First-principles data

Crystal & Space group & Case & experiment & Functional & Remark & Result \\
\hline
RbIrPO6 & P312 & - & - & HSE06 & - & net magnetic moment 0.11 μB per atom \\
CsOsF6 & R-3m & - & - & HSE06 & doubtful & mean electron effective mass 6.05 electron masses \\
W4S6TeSe & P1 & - & - & r²SCAN+D3(BJ) & - & volume 19.3 Å³ per atom \\
FeRuZn6 & Cmcm & +2.25% shear strain between [010] and [001] & - & HSE06 & - & density of states within about 0.4 eV of the Fermi level 0.160 states/eV per atom; largest spin moment on one atom 2.762 μB \\
Y2AuPd3 & P4mm & +0.5% uniaxial strain along [100] & - & r2SCAN & - & energy relative to the unstrained cell 0.099 meV/atom; uniaxial stress, positive in tension 0.324 GPa \\
Pb2Ti4O9F2 & C2/m & - & - & LDA & - & hole mass (harmonic mean over directions) 2.229 m_e \\
Ba2AlO3Br & P4/nmm & - & - & PBEsol & - & hole mass (harmonic mean over directions) 1.590 m_e; shear modulus (Hill average) 28.42 GPa; Young's modulus (Hill average) 68.67 GPa; elastic constant C11 114.0 GPa; elastic constant C12 71.05 GPa \\
Fe2Pt & P-3m1 & - & - & r2SCAN & - & net magnetic moment 2.21 μB per atom \\
UCo2Ni2Sn & Imm2 & +3.6% biaxial strain in the (100) plane, other dimensions held & - & r2SCAN & doubtful & spin polarisation near the Fermi level -61.02 %; largest spin moment on one atom 2.083 μB \\
Al7N2P5 & I-4m2 & on the lattice of Ga7N2P5 & - & HSE06 & doubtful & extinction coefficient at 589 nm 0.065 \\
TiRuSi & Pnma & -3% biaxial strain in the (001) plane & unstrained TiRuSi (Ima2): volume 14.16 Å³/atom (diffraction) & PBEsol & - & volume 13.8 Å³ per atom \\
TiMoInC & P63mc & - & - & SevenNet-0 (machine-learned potential) & - & lowest optical phonon at the zone centre (negative if imaginary) 53.47 cm⁻¹ \\
In3Ga4N4As3 & R3m & - & - & SevenNet-l3i5 (machine-learned potential) & - & elastic constant C44 27.42 GPa; Poisson's ratio (Hill average) 0.345; Vickers hardness (empirical estimate) 4.359 GPa; longitudinal speed of sound in a polycrystal 4.560 km/s; transverse speed of sound in a polycrystal 2.216 km/s; elastic Debye temperature 281.6 K \\
RhGe2 & Fm-3m & - & - & PET-OMat-S (machine-learned potential) & - & lowest optical phonon at the zone centre (negative if imaginary) 157.7 cm⁻¹ \\
Cd7PbS7Se & R3m & - & - & PBEsol & - & formation energy -0.56 eV per atom \\
NbSe2Cl2 & - & nanosheet, +1% uniaxial strain in its plane, at right angles to a shortest lattice vector & - & PBEsol & - & energy relative to the unstrained cell 0.547 meV/atom; uniaxial stress, positive in tension 0.477 N/m \\
CeAu4ZnGa & P4/nmm & - & - & PBEsol & - & density of states within about 0.4 eV of the Fermi level 1.577 states/eV per atom; spin polarisation near the Fermi level 38.07 %; largest spin moment on one atom 0.442 μB; energy relative to the I-4m2 order -1.208 meV/atom \\
MnCo2Al4 & R-3m & - & - & PET-OMat-S (machine-learned potential) & - & shear modulus (Hill average) 79.58 GPa; Young's modulus (Hill average) 200.5 GPa; elastic constant C11 267.9 GPa; elastic constant C12 109.5 GPa; elastic constant C13 61.85 GPa; elastic constant C33 254.5 GPa \\
C10H8I2N2Pt & C2/c & - & - & r²SCAN+rVV10 & doubtful & hole mass (harmonic mean over directions) 2.844 m_e \\
Sr2Au2CoO2Se2 & I4/mmm & - & - & PBEsol+DMFT & - & largest lasting moment of a d shell in the paramagnet 2.844 μB; largest instantaneous moment of a d shell 2.890 μB \\
InBi4Se7 & P-3m1 & +2% biaxial strain in the (0001) plane & - & optB86b-vdW & doubtful: the average over energy may be far from the value at the Fermi level itself, and can even change the other way & density of states within about 0.4 eV of the Fermi level 0.252 states/eV per atom \\
Zr2MoGe2 & P4/mbm & on the lattice of Ti2MoGe2 & - & PET-OMAD-S (machine-learned potential) & - & elastic constant C44 197.0 GPa; Poisson's ratio (Hill average) 0.268; longitudinal speed of sound in a polycrystal 7.175 km/s; transverse speed of sound in a polycrystal 4.037 km/s; elastic Debye temperature 539.9 K \\
CuCo2Al3 & I4/mmm & +4.5% shear strain between [100] and [001] & - & HSE06 & - & calculated band gap 0.00 eV \\
Si2CN4 & Aea2 & - & - & GLLB-SC & doubtful & hole mass (harmonic mean over directions) 2.112 m_e \\